DFT results

compound	space group	case	theory	remark	mean atomic volume [A^3/atom]	measured
trigonal GaInCu₂O₄	P3̄m1	ε_biax = +2.4% in the (101̄0) plane	PET-OMat-S (machine-learned potential)	-	13.1	-
tetragonal SnMg₂SiN₄	I4̄2m	-	MACE-MPA-0 (machine-learned potential)	-	12.4	-
orthorhombic CdLiPO₄	Pnma	-	GGA-PBEsol	-	11.6	CdLiPO4 (Pna21): volume 11.54 Å³/atom (diffraction)
CrNbSe4	P-6m2	-	DFT-LDA	doubtful	19.3	-
LiCuBr2	P-4m2	+0.75% biaxial strain in the (001) plane	PET-MAD-S 1.6+D3(BJ) (machine-learned potential)	-	22.3	-
TiMoC	P3m1	+0.5% uniaxial strain along [0001]	GGA-PBE	-	12.8	-
MgCuPCl	I-4m2	-	MACE-MPA-0 (machine-learned potential)	-	19.1	-
Zn2SeTe	P3m1	-1% biaxial strain in the (11-20) plane	PET-MAD-S 1.6 (machine-learned potential)	-	25.3	-
berlinite (aluminium orthophosphate)	P3₁21	ε_biax = -1.6% in the (112̄0) plane	MACE-MPA-0 (machine-learned potential)	-	13.5	unstrained AlPO4 (P3221): volume 12.88 Å³/atom (298 K, diffraction)
trigonal MoWS₃Se	P3m1	-	DFT-LDA	-	17.7	-
rhombohedral AlBNAs	R3m	ε_biax = -0.75% in the (101̄0) plane	PET-OMat-S (machine-learned potential)	-	12.5	-
MnNiO2	Fd-3m	-	MACE-MPA-0 (machine-learned potential)	not the ground state	10.7	-